DFT results

* gallium tantalum oxide (GaTaO$_4$) (space group No. 44): DFT (PBEsol) V/N 10.9 Å^3/atom
* NiAu$_2$InBi intermetallic (space group No. 156): HISS V/N 22.5 Å^3/atom
* TaNbAs2 (space group Imm2), +2.4% biaxial strain in the (001) plane: vdW-DF2 V/N 19.6 Å^3/atom
* Y$_2$TiMoCSi$_2$ (space group No. 8), Cm order with 33% unlike pairs: r2SCAN meta-GGA V/N 17.9 Å^3/atom
* PbSrSc4O8 (space group P-31m): DFT-LDA V/N 15.6 Å^3/atom
* silver copper chloride (AgCu$_2$Cl$_4$) (space group No. 111), at 1 GPa: r2SCAN meta-GGA V/N 22.6 Å^3/atom
* hafnium palladium silicide (Hf$_3$Pd$_4$Si$_4$) (space group No. 71): r2SCAN meta-GGA V/N 15.9 Å^3/atom
* Sr$_3$Ga$_2$Cu$_2$O$_5$Se$_2$ (space group No. 139): BEEF-vdW V/N 15.7 Å^3/atom
* C$_{12}$H$_4$F$_4$Cl$_2$Se$_2$ (space group No. 2): PET-MAD-S 1.6+D3(BJ) (machine-learned potential) V/N 13.4 Å^3/atom
* C$_6$N$_6$S$_3$ (space group No. 4), at 2 GPa: rVV10 V/N 14.1 Å^3/atom [experimental value: C6N6S3 (Pbca) at ambient pressure: volume = 18.88 Å³/atom (diffraction)]
* lead cadmium tin selenide (Pb$_2$Cd$_2$SnSe$_5$) (space group No. 1): DFT (PBEsol) V/N 25.5 Å^3/atom
* barium iron tantalum oxide (Ba$_2$FeTaO$_6$) (space group No. 123): BLYP (remark: not the ground state) V/N 14.4 Å^3/atom
* Hf$_2$Fe$_2$Zn intermetallic (space group No. 71): vdW-DF-cx V/N 15.2 Å^3/atom
* Ni12AlP3 (space group P4/mmm), +1.6% biaxial strain in the (100) plane: r2SCAN meta-GGA V/N 10.6 Å^3/atom
* iron tin silicide (Fe$_2$SnSi) (space group No. 123): MACE-MPA-0 (machine-learned potential) V/N 12.7 Å^3/atom
* Ta$_5$WMo$_4$ intermetallic (space group No. 123): r2SCAN meta-GGA V/N 16.7 Å^3/atom